RhTe (space group F$\bar{4}$3m, No. 216) was studied in WC+SOC, where its theoretical VBM–CBM gap equals 0.00 eV. Nb$_{4}$Pb$_{3}$Ba$_{3}$S$_{16}$ (space group C2/m, No. 12) was studied in DFT (LDA), where its theoretical VBM–CBM gap equals 1.43 eV. Ti$_{2}$ZrHfO$_{8}$ (space group Pmm2, No. 25) (external pressure of 2.5 GPa) was studied in DFT-PBE, where its theoretical VBM–CBM gap equals 2.25 eV. Sc$_{2}$YN$_{3}$ (space group C2/m, No. 12) was studied in DFT-PBEsol, where its theoretical VBM–CBM gap equals 0.00 eV. BiSbO$_{2}$Te$_{2}$ (space group Cmmm, No. 65) (external pressure of 6 GPa) was studied in optB88-vdW, where its theoretical VBM–CBM gap equals 0.00 eV. Within DFT-HSE06, Sc2PbHfO6 (space group R-3) (at 3 GPa) is found to have a theoretical VBM–CBM gap of 4.42 eV. ordered Zr$_{0.25}$Ti$_{0.75}$O$_{2}$ (space group P$\bar{4}$m2, No. 115) was studied in DFT-HSE06, where its theoretical VBM–CBM gap equals 3.48 eV. A free-standing 2D crystal of AlGe2S5Sb (+1.6% biaxial strain in its plane) was studied in DFT-HSE06, where its theoretical VBM–CBM gap equals 1.00 eV. Within HSE06@PBE, Al3GaN4 (space group Pm-3m) is found to have a theoretical VBM–CBM gap of 3.17 eV. Measurements on Al0.75Ga0.25N (alloy, wurtzite, P63mc) find a band gap of 5.25 eV (film, 300 K, deep-UV photoluminescence). Within GW (G0W0@PBE), cubic diamond (C) is found to have a theoretical VBM–CBM gap of 5.56 eV. Measurements on C (Fd-3m) find a band gap of 5.5 eV (diamond, 298 K). Al$_{2}$CuTa (space group I$\bar{4}$m2, No. 119) was studied in vdW-DF-C09, where its theoretical VBM–CBM gap equals 0.00 eV. B$_{2}$NP (space group R3m, No. 160) ((0001) plane strained biaxially by -1%) was studied in HSE03, where its theoretical VBM–CBM gap equals 0.50 eV. Within DFT-PBE, Nb$_{5}$HfN$_{6}$ (space group C2/m, No. 12) (uniaxial ε_[100] = +1.5%, ε$_{⊥}$ = 0) is found to have a theoretical VBM–CBM gap of 0.00 eV. ordered In$_{0.5}$Al$_{0.5}$Sb (space group P$\bar{4}$m2, No. 115) was studied in BLYP, where its theoretical VBM–CBM gap equals 0.00 eV. Within DFT-PBE, matlockite-type SrFCl (space group P4/nmm) is found to have a theoretical VBM–CBM gap of 5.95 eV. Within HSE06@PBE, Mg2SnGeO4 (space group Cm) is found to have a theoretical VBM–CBM gap of 1.92 eV. A two-dimensional (2D) nanosheet of SnSSe (-1% equibiaxial in-plane strain) was studied in HSE06@PBE, where its theoretical VBM–CBM gap equals 1.59 eV. A sheet of WMoS4 (-0.5% biaxial strain in its plane) was studied in PBE0@PBE, where its theoretical VBM–CBM gap equals 3.06 eV. Zn$_{2}$CdMgO$_{4}$ (space group Amm2, No. 38) ((001) plane strained biaxially by +2.4%) was studied in HSE06@PBE, where its theoretical VBM–CBM gap equals 2.23 eV. hcp Ag (space group P6$_{3}$/mmc, No. 194) (-3.6% equibiaxial strain in (0001), other strain components zero) was studied in DFT-PBE, where its theoretical VBM–CBM gap equals 0.00 eV. As measured, unstrained Ag (phase not stated) has a band gap of 0 eV (a metal, no gap). TiHfPb$_{2}$O$_{6}$ (space group Fm$\bar{3}$m, No. 225) ((001) plane strained biaxially by -0.75%) was studied in DFT (LDA), where its theoretical VBM–CBM gap equals 2.32 eV. Within HSEsol, Mg3S2Se (space group I-4m2) is found to have a theoretical VBM–CBM gap of 3.89 eV. ordered Mg$_{0.5}$Zn$_{0.5}$O (space group Pmc2$_{1}$, No. 26) (applied [001]–[100] shear of +4.5%) was studied in DFT-PBEsol, where its theoretical VBM–CBM gap equals 1.95 eV. Experiment gives Mg0.5Zn0.5O (alloy) a band gap of 4.5 eV (film, metastable solid solution). Within HSE03, Hf3SnS3Se5 (space group P3m1) is found to have a theoretical VBM–CBM gap of 0.98 eV. Within HSEsol, BiLi$_{2}$SbS$_{4}$ (space group Pmma, No. 51) is found to have a theoretical VBM–CBM gap of 0.00 eV. MnFeCo2Ni4 (space group C2/m) (-3.6% uniaxial strain along [001], other dimensions held) was studied in DFT-PBEsol, where its theoretical VBM–CBM gap equals 0.00 eV. ordered ZnSe$_{0.8}$Te$_{0.2}$ (space group I$\bar{4}$m2, No. 119) was studied in WC, where its theoretical VBM–CBM gap equals 0.89 eV. Within HSE06@PBE, rhombohedral ordered GaAl0.5In0.5O3 (space group R3, no. 146) is found to have a theoretical VBM–CBM gap of 4.32 eV. Within DFT-HSE06, Mg$_{3}$NH$_{3}$ (space group Pm$\bar{3}$m, No. 221) is found to have a theoretical VBM–CBM gap of 4.39 eV. Ta$_{2}$LiKO$_{6}$ (space group R32, No. 155) was studied in HSE06@PBE, where its theoretical VBM–CBM gap equals 4.36 eV. ordered ZnS$_{0.5}$Se$_{0.5}$ (space group P$\bar{4}$m2, No. 115) was studied in DFT-PBE, where its theoretical VBM–CBM gap equals 1.67 eV. BaSrHfZrO6 (space group P2/m) (at 8 GPa) was studied in HSE06@PBE, where its theoretical VBM–CBM gap equals 5.24 eV.